monoclinic Ti5NbN6 (space group C2/m, monoclinic) by r²SCAN → density of states within about 0.4 eV of the Fermi level 0.414 states/eV per atom
β-Y2Si2O7 (space group C2/m), (110) surface, 5.4 Å film by PBE → electron affinity 2.5 eV
tetragonal Sr2GaTaO6 (strontium gallium tantalate) (space group I4/m, tetragonal) by SevenNet-0 (machine-learned potential) → volume 13 Å³/atom; vs experiment: volume = 12.27 Å³/atom (298 K, diffraction)
Ti3TeS2Se3, two-dimensional structure by LDA (remark: doubtful) → work function 5.5 eV
rhombohedral Y2NP (space group R-3m, rhombohedral) by PBEsol → density of states within about 0.4 eV of the Fermi level 0.157 states/eV per atom
monoclinic Ti5MoN6 (space group C2/m, monoclinic), (100) facet, 4.5 Å thick layer by PBEsol → density of states within about 0.2 eV of the Fermi level 0.733 states/eV per atom
orthorhombic PtRu2GaAl2 (space group Cmmm, orthorhombic), (100) facet, 6.4 Å thick layer by PBE → density of states at the Fermi level 0.678 states/eV per atom
monoclinic GaAl5N6 (space group Cm, monoclinic), neutral Ga interstitial, 36-atom supercell, referenced to the pure elements by LDA (remark: doubtful: it includes the strain energy of another functional's geometry) → formation energy 8.6 eV
orthorhombic PtGe2 (platinum digermanide) (space group Pnnm, orthorhombic), (010) facet, 6.3 Å thick layer by rSCAN → computed band gap 0.0 eV; vs experiment: bulk PtGe2 (Pnnm): band gap = 0 eV (metallic, no gap)
rhombohedral LiSbSn2O6 (space group R3, rhombohedral), neutral Li on the Sn site (site 1 of 2), 30-atom supercell, referenced to the pure elements by LDA (remark: doubtful: it includes the strain energy of another functional's geometry) → formation energy 0.5 eV
tetragonal InTe (space group I4/mcm), (100) surface, 12.9 Å film by r²SCAN → computed band gap 0.6 eV; vs experiment: bulk InTe (tetragonal TlSe-type, I4/mcm): band gap = 0.4 eV (77 K, scanning tunnelling spectroscopy)
Ti4CoIr3Sb4 (space group P-43m) by r²SCAN → density 9.731 g/cm³, mean distance to the nearest neighbour 2.589 Å, lattice constant a 6.075 Å, mean distance from Co to its 8 nearest neighbours 2.576 Å, mean distance from Ir to its 8 nearest neighbours 2.649 Å
tetragonal YPtZn (space group I4mm, tetragonal) by MACE-MPA-0 (machine-learned potential) → formation energy -0.8 eV/atom
hexagonal InS (indium monosulfide) (space group P63/mmc, hexagonal), two-dimensional structure, 1L by LDA (remark: doubtful: it includes the strain energy of another functional's geometry) → formation energy -0.6 eV/atom
monoclinic HfTa4C5 (tetratantalum hafnium pentacarbide) (space group C2/m, monoclinic), (100) facet, 4.6 Å thick layer by PET-MAD-S 1.6 (machine-learned potential) → surface energy 4.0 J/m2
trigonal TiCrSe2 (space group P-3m1, trigonal), (10-10) facet, 6.4 Å thick layer by PBE → work function 4.4 eV
Ti2Ga, (10-10)-oriented film, t ≈ 8 Å, outermost Ga atoms replaced with Sn by PBEsol → density of states within about 0.2 eV of the Fermi level 1.357 states/eV per atom, spin polarisation near the Fermi level -4.66 %, largest spin moment on one atom 0.078 μB
monoclinic zirconia (space group P21/c, monoclinic), (001) facet, 5.3 Å thick layer by HSE06@PBE → electron affinity 2.4 eV; vs experiment: ZrO2 (phase not stated): electron affinity = 2.4 eV
rhombohedral Ge2Si3C3Sn2 (space group R3m, rhombohedral), substitutional As on the Sn site (3-fold site), substituted fraction x = 1/8 by PBEsol → density of states within about 0.4 eV of the Fermi level 0.158 states/eV per atom
orthorhombic palladium disulfide, (010) facet, 11.2 Å thick layer by PBE (remark: doubtful) → density of states within about 0.2 eV of the Fermi level 0.189 states/eV per atom
monoclinic Sn2Si5Ge7 (space group Cm, monoclinic), substitutional Ga on the Si site (site 3 of 5), substituted fraction x = 1/15 by r²SCAN (remark: doubtful) → substitution energy -0.4 eV
monoclinic BiSbS3 (space group Cm, monoclinic), two-dimensional structure, number of layers: 3 by PBE+D3(BJ) → computed band gap 0.6 eV
orthorhombic NiSi (nickel monosilicide) (space group Pmmn, orthorhombic), (010) facet, 8.1 Å thick layer by PBEsol → density of states within about 0.2 eV of the Fermi level 0.324 states/eV per atom
spinel MgRh2O4 (space group Fd-3m), Zn substituting for Mg, 1 in 4 by PBE → computed widest gap near the Fermi level 0.890 eV, computed gap between filled and empty levels 0.890 eV